Benchmark for NaAgF4 (I4/mcm)

### Density
| source | value | notes |
|---|---|---|
| r²SCAN+rVV10 | 4.46 g/cm³ | calculated |
| PBE | 3.97 g/cm³ | calculated |
| HSE06 | 4.14 g/cm³ | calculated |
| r²SCAN | 4.35 g/cm³ | calculated |
| r²SCANh | 4.37 g/cm³ | calculated |
| PBEsol | 4.24 g/cm³ | calculated |
| measured | 4.23 g/cm³ | KBrF4 type, powder, X-ray density |

### Lattice constant c
| source | value | notes |
|---|---|---|
| r²SCAN | 10.42 Å | calculated |
| measured | 10.56 Å | KBrF4 type, X-ray powder diffraction |

### Lattice constant a
| source | value | notes |
|---|---|---|
| r²SCAN | 5.473 Å | calculated |
| measured | 5.54 Å | powder diffraction |